crystal	symmetry	system	lab value	functional	remark	result
VCd<sub>3</sub>	Pm-3m	[110] axis strained uniaxially by -1%	-	PBEsol	not the ground state; doubtful: the cells may be in different spin or electronic states, so their differences needn't come from the stated change	density of states within about 0.2 eV of the Fermi energy 0.647 states/eV per atom; average Fermi velocity 3.024 10⁵ m/s; maximum site-projected spin moment 0.001 μ_B; E(ε) − E(0) -12.38 meV per atom; applied uniaxial stress (σ > 0 for tension) -0.155 GPa
fcc indium	-	-	-	LDA	-	density of states within about 0.2 eV of the Fermi energy 0.419 states/eV per atom; average Fermi velocity 15.24 10⁵ m/s; E − E(I4/mmm) 0.62 meV per atom
RuCuZn<sub>2</sub>	P4/mmm	-	-	TPSS	-	density of states within about 0.2 eV of the Fermi energy 0.386 states/eV per atom; average Fermi velocity 4.616 10⁵ m/s
Pd<sub>3</sub>Se<sub>4</sub>	C2/m	[100] axis strained uniaxially by -1%	-	r2SCAN	-	density of states within about 0.2 eV of the Fermi energy 0.448 states/eV per atom
VRu7	Fm-3m	on the lattice of VNi7	-	optB86b-vdW	doubtful	density of states within about 0.2 eV of the Fermi energy 0.792 states/eV per atom
rutile WO2	P42/mnm	-	-	LDA	doubtful	density of states within about 0.2 eV of the Fermi energy 0.279 states/eV per atom
WIr<sub>3</sub>	Pm-3m	-	-	r2SCAN	-	density of states within about 0.2 eV of the Fermi energy 0.662 states/eV per atom; average Fermi velocity 4.757 10⁵ m/s
Ag2Ni	P-3m1	-	-	WC	-	density of states within about 0.2 eV of the Fermi energy 0.694 states/eV per atom; average Fermi velocity 4.396 10⁵ m/s
Ti3FePdNi3	P4mm	on the lattice of Mn3FePdNi3	-	PBEsol	-	density of states within about 0.2 eV of the Fermi energy 1.228 states/eV per atom; spin polarisation near the Fermi level -12.45 %; maximum site-projected spin moment 2.759 μ_B
BiVCl<sub>6</sub>	R-3	under uniaxial strain of +2% in the [0001] direction, other dimensions fixed	-	PBEsol	-	density of states within about 0.2 eV of the Fermi energy 0.706 states/eV per atom; spin polarisation near the Fermi level 100 %; maximum site-projected spin moment 1.808 μ_B; E(ε) − E(0) 1.375 meV per atom; applied uniaxial stress (σ > 0 for tension) 1.026 GPa
PbMoF<sub>6</sub>	R-3	-	-	r2SCAN	-	density of states within about 0.2 eV of the Fermi energy 0.971 states/eV per atom; spin polarisation near the Fermi level 100 %; maximum site-projected spin moment 1.745 μ_B
C15 ZrMo2	Fd-3m	-	-	LAK	-	density of states within about 0.2 eV of the Fermi energy 0.508 states/eV per atom
La<sub>4</sub>Ru<sub>4</sub>AlGa	C2	(100) plane strained biaxially by +2.4%, remaining dimensions unchanged	-	PBEsol	-	density of states within about 0.2 eV of the Fermi energy 0.614 states/eV per atom; E(ε) − E(0) 14.94 meV per atom; mean in-plane stress (negative in compression) 4.444 GPa
Zr<sub>6</sub>CBi	R-3	-	-	LDA	-	density of states within about 0.2 eV of the Fermi energy 0.737 states/eV per atom
ZrPd<sub>5</sub>Ga	P4/mmm	under uniaxial strain of +2% in the [001] direction, other dimensions fixed	-	rMS-RPBEl	-	density of states within about 0.2 eV of the Fermi energy 0.197 states/eV per atom
MnCoGe	P6<sub>3</sub>/mmc	under uniaxial strain of -2.25% in the [11-20] direction, other dimensions fixed	MnCoGe (hexagonal Ni2In-type, P63/mmc): ordered moment = 2.4 μB (for Mn, NMR)	r2SCAN	-	density of states within about 0.2 eV of the Fermi energy 0.415 states/eV per atom; spin polarisation near the Fermi level -5.65 %; maximum site-projected spin moment 3.617 μ_B
Sc<sub>3</sub>TiSn<sub>2</sub>N<sub>2</sub>	P3m1	(0001) plane strained biaxially by +1.6%, remaining dimensions unchanged	-	HSE06	-	density of states within about 0.2 eV of the Fermi energy 0.330 states/eV per atom; E(ε) − E(0) 8.049 meV per atom; mean in-plane stress (negative in compression) 4.837 GPa
Ca<sub>2</sub>PdAu<sub>3</sub>Al<sub>2</sub>	P3m1	-	-	optB88-vdW	-	density of states within about 0.2 eV of the Fermi energy 0.472 states/eV per atom
Pt4Ag3Sn	I4/mmm	+2.4% biaxial strain in the (110) plane	-	PBEsol	doubtful: the k-mesh, or the interpolation on it, may be too coarse	density of states within about 0.2 eV of the Fermi energy 0.374 states/eV per atom
MnAu<sub>3</sub>Ga	P2<sub>1</sub>/m	antiferromagnetic order between adjacent (010) planes	-	r2SCAN	-	density of states within about 0.2 eV of the Fermi energy 0.272 states/eV per atom; maximum site-projected spin moment 4.124 μ_B
InGaSe<sub>3</sub>	P6<sub>3</sub>/mmc	lattice parameters set to InGaS<sub>3</sub> values	-	optB88-vdW	-	density of states within about 0.2 eV of the Fermi energy 0.057 states/eV per atom
PbHg<sub>4</sub>S<sub>5</sub>	I4/mmm	P = 1 GPa	-	r2SCAN	-	density of states within about 0.2 eV of the Fermi energy 0.242 states/eV per atom
Sc4SbTe4	I4/m	on the lattice of Sc4AsTe4	-	PBEsol	-	density of states within about 0.2 eV of the Fermi energy 0.296 states/eV per atom
Ir2CuAl4	R-3m	+0.5% biaxial strain in the (0001) plane	-	PBEsol	-	density of states within about 0.2 eV of the Fermi energy 0.254 states/eV per atom; E(ε) − E(0) 0.761 meV per atom; mean in-plane stress (negative in compression) 1.781 GPa